Computed values

With r2SCAN, we obtain for Cd3TeS2 (Fdd2) (remark: no self-trapped carrier was found) a hole self-trapping energy of 0.00 eV. With r2SCAN, we obtain for the dilute limit of As doping in tetragonal Nb4N3 a heat of solution of As of 1.71 eV, a heat of solution of As at saturation of 2.81 eV and a change of volume by one atom of As of 7.0 Å³. Calculations on SrPdIn2 (110) (Cmcm) with the study of adsorption in the RPA (on RPBE's orbitals and structures) yield an energy of CO on one atom less that at its best other site, in the RPA of 0.13 eV. With r2SCAN, we obtain for CuGa5Se8 (C2) a volume of 24.0 Å³ per atom. With HSE06+D3, we obtain for RuW7S16 (Cm) (ISPIN = 1) a density of 7.82 g/cm³. Calculations on Ra2LaAsO6 (Fm-3m) with PBEsol yield a formation energy of -2.56 eV per atom. Calculations on Sr2Sn3O8 (P63mc) with r2SCANh yield a calculated band gap of 3.48 eV. Calculations on AgPtPS2 (Cmc2_1) with a calculation of effective masses (r2SCAN on HSE06's structure, without spin-orbit coupling) yield a distance from the electrons' edge to the other spin's of 0.00 eV, an electrons' distance to the next band at their edge of 0.86 eV, a holes' least distance to the next band, among the states near their edge of 0.49 eV, a hole mass in the lightest direction of 0.30 mₑ, a hole mass in the heaviest direction of 1.29 mₑ and a distance from the holes' edge to the other spin's of 0.00 eV. With r2SCAN, we obtain for Nb3WMo6 (102) (P2_1/m) a surface energy of 3.23 J/m². With r2SCAN, we obtain for Sc8FeCu2 (C2/m) a density of 4.10 g/cm³, an energy above competing phases of 26 meV/atom, a cohesive energy of 4.17 eV/atom and a states at Fermi level of 0.39 per eV per atom. In the lab, Cs2ZrCl6 (Fm-3m) shows an optical gap of 4.77 eV (nanostructure, UV-visible absorption onset). Calculations on vacancy-ordered double perovskite Cs2ZrCl6 with HSE06 yield a calculated band gap of 4.95 eV. With r2SCAN, we obtain for the (120) surface of Sc5Te4 (I4/m) a work function of 3.25 eV.